Simulation summary

Formula  Symmetry  System  observed  Functional  Remark  Result
tetragonal InB2N2P  I-4m2, No. 119  -  -  MACE-MPA-0 (machine-learned potential)  doubtful: it relaxed to a cell whose proportions differ from the given one's by over 8%  lowest zone-centre optic mode frequency (negative when imaginary) 124.8 cm-1
cubic K  Fm-3m, No. 225  -  K (bcc, Im-3m): density = 0.855 g/cm³ (293 K)  DFT (PBEsol)  -  density 0.913 g/cm³; average nearest-neighbor distance 4.650 Å; unit cell dimension a 6.576 Å; ⟨d_NN⟩ (K site, 12-fold coordination) 4.650 Å
hexagonal Au2BiSn  P-6m2, No. 187  -  -  MACE-MPA-0 (machine-learned potential)  -  single-crystal elastic constant C44 16.18 GPa; ν_VRH 0.414; v_L (polycrystal) 2.655 km s⁻¹; polycrystalline shear wave velocity 1.014 km s⁻¹; elastic-constant Debye temperature T_D 116.9 K
InGaN2  P-4m2  -  -  MS2  doubtful: the gap is so narrow that the bands may be inverted  effective mass of electrons 0.04 m_e
rhombohedral GeC  R-3m, No. 166  ε_[0001] = +2.4%, uniaxial  -  PET-OMAD-S (machine-learned potential)  -  volume per atom 12.5 Å3/atom
hcp Re  P63/mmc, No. 194  -2.4% (0001) biaxial strain  -  PET-MAD-S 1.6 (machine-learned potential)  without LO-TO splitting  maximum zone-center phonon frequency (no LO-TO splitting) 140 cm-1
alpha′-Ag3In  -  -  volume = 17.79 Å³/atom (diffraction)  PET-OMAD-S (machine-learned potential)  -  volume per atom 17.8 Å3/atom
tetragonal NiAgIr2  P4/mmm, No. 123  -  -  r2SCAN meta-GGA  -  density of states within about 0.2 eV of the Fermi energy 1.351 states/eV per atom; G_H 87.92 GPa; VRH Young's modulus 235.8 GPa; single-crystal elastic constant C11 363.0 GPa; single-crystal elastic constant C12 214.2 GPa; single-crystal elastic constant C13 200.2 GPa